DFT results

monoclinic RuPdGe2 (P2_1, No. 4) | DFT (PBEsol) | mean atomic volume: 14.4 Å³/atom
CsRbTeBr6 (F-43m) | SCAN | mean atomic volume: 36.0 Å³/atom
Al2GeSiO7 (Cm) | DFT (PBEsol) | mean atomic volume: 10.5 Å³/atom
L12 Ag3Au (Pm-3m) | RPBE | mean atomic volume: 18.9 Å³/atom
monoclinic WAsBr (Pm, No. 6) | rev-vdW-DF2 | mean atomic volume: 21.1 Å³/atom
tetragonal Ba2SnPbO6 (I4/m, No. 87) | DFT (PBEsol) | mean atomic volume: 14.8 Å³/atom
bcc molybdenum | DFT-LDA | mean atomic volume: 15.1 Å³/atom [observed: volume 15.57 Å³/atom (diffraction)]
cubic cesium hexabromostannate(IV) | DFT (PBEsol) | mean atomic volume: 35.1 Å³/atom
B1 potassium hydride | DFT (PBE) | mean atomic volume: 22.7 Å³/atom [observed: volume 23.15 Å³/atom (diffraction)]
triclinic Na4CuPdF8 (P-1, No. 2) | SevenNet-0 (machine-learned potential) | mean atomic volume: 13.3 Å³/atom
trigonal InAlPSb (P3m1, No. 156) | DFT (PBE) | mean atomic volume: 28.0 Å³/atom
rhombohedral MoSTe (R3m, No. 160) | DFT-LDA | mean atomic volume: 19.9 Å³/atom
tetragonal K5Sr2P3 (I4/mmm, No. 139) | r2SCAN meta-GGA | mean atomic volume: 33.6 Å³/atom
orthorhombic TiSnF8 (Cmmm, No. 65) | PBE+D3(BJ) | mean atomic volume: 13.2 Å³/atom
tetragonal Hf2ZrTiO8 (P-42m, No. 111) | PET-OMAD-S (machine-learned potential) | mean atomic volume: 10.6 Å³/atom
monoclinic CdBiO2Br (P2_1/m, No. 11) | DFT (PBEsol) | mean atomic volume: 19.9 Å³/atom
tetragonal Na2BrCl (P4/mmm, No. 123) | r2SCAN meta-GGA (remark: doubtful: the differences between the cells may be largely numerical noise or rounding) | mean atomic volume: 23.7 Å³/atom
orthorhombic Hf2Zr2CN3 (Cmmm, No. 65) | r2SCAN meta-GGA | mean atomic volume: 12.1 Å³/atom
LaCu2InO4 (C2/m) | r2SCAN meta-GGA | mean atomic volume: 15.9 Å³/atom
rock-salt RbH (Fm-3m) | r2SCAN meta-GGA | mean atomic volume: 27.0 Å³/atom [observed: volume 27.50 Å³/atom (diffraction)]
monoclinic Pb3CdS2Te2 (C2/m, No. 12) | PET-OMAD-S (machine-learned potential) | mean atomic volume: 27.8 Å³/atom
MgHg4S5 (R3m) | DFT (PBE) | mean atomic volume: 26.2 Å³/atom
trigonal CdHgZnSe3 (P3m1, No. 156) | PET-MAD-S 1.6 (machine-learned potential) | mean atomic volume: 27.0 Å³/atom
tetragonal aluminium (I4/mmm, No. 139) | PET-MAD-S 1.6 (machine-learned potential) | mean atomic volume: 15.9 Å³/atom [observed: Al (Fm-3m): volume 16.60 Å³/atom (diffraction)]
L11 PtPd (R-3m, No. 166) | DFT (PBEsol) | mean atomic volume: 14.7 Å³/atom
monoclinic GaAlSbAs (Pm, No. 6) | DFT (PBE) | mean atomic volume: 26.7 Å³/atom
cubic AgPb (Pm-3m, No. 221) | PET-OMat-S (machine-learned potential) | mean atomic volume: 24.5 Å³/atom
tetragonal Si5C4Ge (I-4, No. 82) | DFT (PBE) | mean atomic volume: 12.2 Å³/atom
Al2GaP2As (Imm2) | DFT (PBEsol) | mean atomic volume: 21.1 Å³/atom
D022 tantalum trialuminide | PET-OMat-S (machine-learned potential) | mean atomic volume: 16.0 Å³/atom [observed: volume 15.75 Å³/atom (293 K, diffraction)]
tetragonal Sc2GaBAl4N8 (I-4m2, No. 119) | DFT (PBEsol) | mean atomic volume: 10.9 Å³/atom
Ba2Li2CS (P-6m2) | DFT (PBEsol) | mean atomic volume: 21.4 Å³/atom